Ca4Cu2S5O in C2/m; PBEsol; computed energy gap 0.00 eV
CoAu2AgIn in P3m1, (11-20) face, 8.7 Å film; r²SCAN; computed energy gap 0.00 eV
Mg3WO6 in P21/c; HSE06; computed energy gap 4.74 eV
VIr2Al8 in Immm, (001) surface, 5.5 Å film; HISS+SOC; computed energy gap 0.00 eV
Sc2GeTe4 in P-1; HSE03+SOC; computed energy gap 0.57 eV
NbF4 in I4/mmm, sheet, 2 layers; LDA; computed energy gap 0.00 eV
SrNbO3 in I4/mcm, (100) face, 8.5 Å film; HSE06; computed energy gap 0.00 eV
Y3Pd2Sn3 in P-62m, (10-10) face, 13.1 Å film; r²SCAN; computed energy gap 0.00 eV
VW4Si3 in I4/mcm, (101) face, 10.7 Å film; MS-PBEl; computed energy gap 0.00 eV
Si4C3Sn in Cm; optB88-vdW; computed energy gap 0.00 eV
LaPb in I41/amd; HSE12; computed energy gap 0.00 eV
Si2GeSn in Ama2, (100) face, 6.0 Å film, hydrogen-capped; HSE06; computed energy gap 1.94 eV
CrPt4 in I4/m; r²SCAN; computed energy gap 0.00 eV
CoIn2, (101) slab, about 8 Å thick; HSE06; computed energy gap 0.00 eV
PdNiAu6 in I4/mmm, (100) face, 10.1 Å film; r²SCAN; computed energy gap 0.00 eV
Hf3Ir3Co3Al2In in Imm2; PBEsol; computed energy gap 0.00 eV
Y2PtTe, (11-20) slab, about 10 Å thick (on the ordered crystal's own axes); r²SCAN; computed energy gap 0.00 eV
V2Ru2Ga in Cmcm, (110) face, 5.9 Å film; PBEsol; computed energy gap 0.00 eV
Fr4NaAg3S4 in C2/m; HSE06; computed energy gap 2.55 eV
Zr2Ni2Ag in P4/mbm, (100) face, 10.5 Å film; EV93; computed energy gap 0.00 eV
ZrNb2C2, (100) slab, about 10 Å thick (on the ordered crystal's own axes), with B for the outermost C; PBEsol; computed energy gap 0.00 eV
Fe2CoPtB2 in Fmm2, (110) face, 5.5 Å film; HSE06; computed energy gap 0.00 eV
TaAlB in Cmcm, (001) face, 6.2 Å film; r²SCAN+SOC; computed energy gap 0.00 eV
HgZn3Se4 in P3m1; HSE06; computed energy gap 1.18 eV
YIr2P2, (100) slab, about 8 Å thick (on the ordered crystal's own axes), with Pt for the outermost Ir; HSE06; computed energy gap 0.00 eV
ZnBi2F12 in P-1, sheet, 1 layer; rVV10; computed energy gap 2.14 eV
Ti2Rh3, (001) slab, about 8 Å thick, with Ni for the outermost Rh; HSE06; computed energy gap 0.00 eV
Ba2SrMgSi2 in Pmc2_1; PBEsol; computed energy gap 0.00 eV
ThPt2 in I4/mmm, (001) surface, 14.3 Å film; PBEsol; computed energy gap 0.00 eV; vs experiment: bulk ThPt2 (I4/mmm): band gap = 0 eV (metallic, no gap)
ZrAuIn in P-62m, (10-10) surface, 6.2 Å film; HSE06; computed energy gap 0.00 eV
TaSnSe2 in P6_3/mmc; r²SCAN; computed energy gap 0.00 eV
ZrAgAl, (001) slab, about 11 Å thick (on the ordered crystal's own axes), with Au for the outermost Ag; r²SCAN; computed energy gap 0.00 eV